Computed values

CsHgBr3 [Pm-3m, cubic], uniaxial strain ε = -1% along [111]
functional: PBEsol
volume: 34.0 Å^3/atom
observed: unstrained CsHgBr3 (Pm-3m): volume = 38.42 Å³/atom (diffraction)

Ba3Ti2SnO9 [Amm2, orthorhombic], uniaxial strain ε = +1.6% along [001]
functional: rigid-ion Morse (force field)
remark: doubtful
volume: 13.3 Å^3/atom

ordered HfW0.5Mo1.5N3 [P3m1, trigonal], at 4 gigapascals
functional: PBEsol
volume: 10.3 Å^3/atom

TaWMo2Si8 [I-4m2, tetragonal], +1% biaxial strain parallel to (001)
functional: CHGNet 0.3.0 (machine-learned potential)
volume: 14.0 Å^3/atom

SnZnO2 [Pm, monoclinic]
functional: MACE-MPA-0 (machine-learned potential)
volume: 15.0 Å^3/atom

ordered GeS0.5Te0.5 [Cm, monoclinic]
functional: SevenNet-0 (machine-learned potential)
volume: 26.1 Å^3/atom

chalcopyrite copper gallium disulfide [I-42d, tetragonal]
functional: PET-MAD-S 1.6+D3(BJ) (machine-learned potential)
volume: 18.3 Å^3/atom
observed: volume = 18.75 Å³/atom (diffraction)

GeSSe [P-3m1, trigonal]
functional: LDA
volume: 20.3 Å^3/atom